[HSE06] BaSrAuBi (F-43m): theoretical direct band gap = 1.180 eV, harmonic mean of the directional hole effective masses = 0.228 m₀, modulus of rigidity (Hill average) = 18.05 GPa, VRH-averaged elastic modulus E = 45.98 GPa, stiffness matrix element C11 = 70.55 GPa, stiffness matrix element C12 = 15.50 GPa
[HSE06] LuMgNO (P4/mmm), +3% (110) biaxial strain, out-of-plane dimension fixed: theoretical direct band gap = 2.189 eV
[HSE06] NaIn2GaBr4 (P2/m): theoretical direct band gap = 1.882 eV
[r2SCAN] Na₂GeMoN₄ (I-4), +0.8% [001] uniaxial strain: theoretical direct band gap = 2.283 eV
[GW (G0W0 from HSE06)] Cs₂LiScCl₆ (Fm-3m): theoretical direct band gap = 7.501 eV
[LDA] Si3GeC6 (Cm), -1.5% biaxial strain in the (100) plane: theoretical direct band gap = 1.132 eV
[r2SCAN] TiSnTe4 (I-4): theoretical direct band gap = 0.625 eV
[HSE06] chalcopyrite copper indium sulfide, (001) plane strained biaxially by -3%: theoretical direct band gap = 1.191 eV; vs experimental value: unstrained CuInS2 (I-42d): band gap 1.55 eV (bulk)
[MN12-SX] ruthenium(VIII) oxide (I-42m), P = 6 GPa: theoretical direct band gap = 3.704 eV
[r²SCANh] InTlAl3Sb5 (Imm2): theoretical direct band gap = 0.990 eV
[HSE06] NaScAs₂O₇ (C2): theoretical direct band gap = 5.900 eV
[HSE06] BaSe3 (P-421m), at 1 GPa: theoretical direct band gap = 2.030 eV; vs experimental value: BaSe3 (P-421m) at ambient pressure: smallest direct gap 1.7 eV (powder, optical absorption edge)
[DD-RSH-CAM] ordered Cd₀.₆Zn₀.₄Te (I-4m2): theoretical direct band gap = 1.990 eV; vs experimental value: Cd0.6Zn0.4Te (alloy, F-43m): band gap 1.84 eV (film, 4.5 K, exciton photoluminescence plus binding energy)
[WC] Mg2HgZnSe4 (P-4m2): theoretical direct band gap = 0.948 eV
[GW (G0W0 from HSE06)] B₅N₃PAs (Imm2), [001]–[100] shear strain: +2.25%: theoretical direct band gap = 1.607 eV
[r²SCAN0] Sc₂GaAl₂N₅ (R3m): theoretical direct band gap = 3.805 eV
[HISS] AgZn₂InSe₄ (I-42m): theoretical direct band gap = 1.964 eV, harmonic mean of the directional hole effective masses = 0.310 m₀
[HSE06] AlBN2 (Pmn21): theoretical direct band gap = 6.017 eV
[GAM] PbGe2SSeTe (I4mm), on the lattice of Sn2PbSSeTe: theoretical direct band gap = 1.149 eV
[RS-DDH+SOC] Hf₃N₂O₃ (Cmcm): theoretical direct band gap = 5.093 eV
[CAM-B3LYP] MgCd2S3 (P3m1): theoretical direct band gap = 5.166 eV
[HSE06] AgInTe2 (I-42d): theoretical direct band gap = 0.983 eV; vs experimental value: smallest direct gap 1.12 eV (300 K, absorption)
[MS1] Sr₂CN₂O (R-3m): theoretical direct band gap = 4.263 eV
[mBEEF] Co₄P₄SeS₃ (R3), +2.4% (10-10) biaxial strain, out-of-plane dimension fixed: theoretical direct band gap = 1.653 eV